DFT results

rutile manganous fluoride was studied in r2SCAN0, where its Debye temperature equals 403 K. Measurements on it find a Debye temperature of 402.7 K (rutile, 300 K, from elastic constants, Hill average of single-crystal constants, pulse ultrasonic). tetragonal Sr2ZnSn2OS6 in P-42_1m was studied in optB86b-vdW, where its lattice constant a equals 9.668 Å and its lattice constant c equals 6.327 Å. In the lab, it shows a = 9.664, c = 6.33 Å (tetragonal). Within HSEsol, A15 Nb3Ge in Pm-3n is found to have a magnetic moment of 0.18 μB per atom. chalcostibite copper antimony disulphide was studied in DFT-PBEsol, where its volume equals 20.0 Å³ per atom. Experiment gives it a volume of 20.69 Å³/atom (diffraction). KEuPSe4 in P21/m (on the r2SCAN+rVV10 structure) was studied in r2SCANh, where its calculated band gap equals 0.92 eV. Measurements on it find a band gap of 1.88 eV. Within BEEF-vdW, monoclinic lithium trivanadate (LiV3O8) in P2_1/m is found to have a lattice constant a of 6.871 Å, a lattice constant b of 3.576 Å, a lattice constant c of 11.997 Å and a cell angle β of 104.86 degrees. monoclinic caesium dihydrogen phosphate (CsH2PO4) in P2_1/m was studied in LAK, Reuss's bound, as under hydrostatic pressure, where its bulk modulus equals 24 GPa. Nb2CAs MAX phase was studied in OFR2, where its elastic constant C33 equals 371 GPa, its elastic constant C44 equals 173 GPa and its elastic constant C66 equals 112 GPa.